crystal  space group  system  theory  result  expt.
α-BeCl2  Ibam  +1.5% uniaxial strain along [001]  r2SCAN+D3(BJ)  unit cell dimension a 5.151 Å; cell parameter along the b axis 9.622 Å; lattice parameter c 5.279 Å; ρ 2.029 g/cm^3; mean NN distance 2.031 Å; shortest Be–neighbor distance in the first coordination shell 2.031 Å  BeCl2 (Ibam): a = 5.285, b = 9.807, c = 5.227 Å (diffraction, on the paper's own axes); unstrained BeCl2 (orthorhombic, Ibam): density 1.9 g/cm³
FePdNi  Imm2  -2% uniaxial strain along [010]  PBEsol  unit cell dimension a 2.649 Å; cell parameter along the b axis 3.431 Å; lattice parameter c 8.064 Å; ρ 10.01 g/cm^3; mean NN distance 2.512 Å; shortest Fe–neighbor distance in the first coordination shell 2.472 Å  -
delta-MoN  P63mc  -  PBE  unit cell dimension a 5.738 Å; lattice parameter c 5.666 Å; ρ 9.041 g/cm^3; mean NN distance 2.148 Å; shortest Mo–neighbor distance in the first coordination shell 2.134 Å; longest Mo–X distance (X = first-shell neighbor) 2.225 Å  a = 5.725, c = 5.608 Å (hexagonal, N superlattice); MoN (hexagonal): density 9.18 g/cm³ (theoretical density)
LiNiRhO4  Imma  -  PBE+U  unit cell dimension a 5.867 Å; cell parameter along the b axis 6.047 Å; lattice parameter c 8.517 Å  -
Ba2ZrTiO6  P4/mmm  -  PBEsol  unit cell dimension a 4.100 Å; lattice parameter c 8.130 Å; ρ 6.195 g/cm^3; mean NN distance 2.172 Å; shortest O–neighbor distance in the first coordination shell 1.937 Å; longest O–X distance (X = first-shell neighbor) 2.128 Å  -
cubic O3 W1  Pm-3m  -  PBEsol  unit cell dimension a 3.794 Å; ρ 7.049 g/cm^3; mean NN distance 1.897 Å  a = 3.772 Å (powder); O3 W1 (P21/c): density 7.16 g/cm³ (crystalline, approximate)
V3BiO4F6  I4/mmm  -  PBE+U  unit cell dimension a 7.386 Å; lattice parameter c 10.53 Å  -
monoclinic In2 Se4 Zn1  C2  -  PBEsol  unit cell dimension a 8.033 Å; cell parameter along the b axis 11.50 Å; lattice parameter c 5.682 Å; ρ 5.466 g/cm^3; mean NN distance 2.503 Å  In2 Se4 Zn1 (defect chalcopyrite, I-4): density 5.44 g/cm³
face-centered cubic Co  -  +0.75% uniaxial deformation along [111]  PBE  unit cell dimension a 3.523 Å; ρ 8.953 g/cm^3; mean NN distance 2.484 Å; shortest Co–neighbor distance in the first coordination shell 2.484 Å; longest Co–X distance (X = first-shell neighbor) 2.499 Å; mean transverse normal strain -0.165 %  unstrained Co (cubic, Fm-3m): a = 3.561 Å; unstrained Co (fcc, Fm-3m): density 8.8 g/cm³ (298 K)
Pb3Zr2TiO9  Cm  +0.75% uniaxial strain along [001]  PBE  unit cell dimension a 10.23 Å; cell parameter along the b axis 5.822 Å; lattice parameter c 7.225 Å; ρ 7.691 g/cm^3; mean NN distance 2.076 Å; shortest Zr–neighbor distance in the first coordination shell 2.015 Å  -
orthorhombic Al1 B5 N6  Amm2  under 2 GPa pressure  rev-vdW-DF2  unit cell dimension a 6.327 Å; cell parameter along the b axis 2.588 Å; lattice parameter c 13.75 Å; ρ 2.434 g/cm^3; mean NN distance 1.475 Å; shortest Al–neighbor distance in the first coordination shell 1.670 Å  -
In6Mn2PtO8  Fm-3m  -  PBE+U  unit cell dimension a 10.32 Å  -
SrCaZr2O6  I-42m  -  PBE  unit cell dimension a 5.737 Å; lattice parameter c 8.335 Å; ρ 4.917 g/cm^3; mean NN distance 2.186 Å  -
cubic As4 Mg3 Pd3  P-43m  -  PBEsol  unit cell dimension a 5.930 Å; ρ 5.510 g/cm^3; mean NN distance 2.545 Å; shortest Mg–neighbor distance in the first coordination shell 2.768 Å; longest Mg–X distance (X = first-shell neighbor) 2.965 Å  -
monoclinic Al4 O8 Si1  C2/m  under 1.5 GPa pressure  r2SCAN  unit cell dimension a 11.72 Å; cell parameter along the b axis 2.850 Å; lattice parameter c 9.017 Å; ρ 3.578 g/cm^3; mean NN distance 1.759 Å; mean first-shell distance at the Al site 1.846 Å  Al4 O8 Si1 (mullite, Pbam) at ambient pressure: density 3.096 g/cm³ (single crystal, 298 K)
orthorhombic Ge2 Mg1 Sc1  Amm2  -  PBEsol  unit cell dimension a 3.746 Å; cell parameter along the b axis 4.041 Å; lattice parameter c 9.974 Å; ρ 4.719 g/cm^3; mean NN distance 2.665 Å; shortest Sc–neighbor distance in the first coordination shell 2.771 Å  -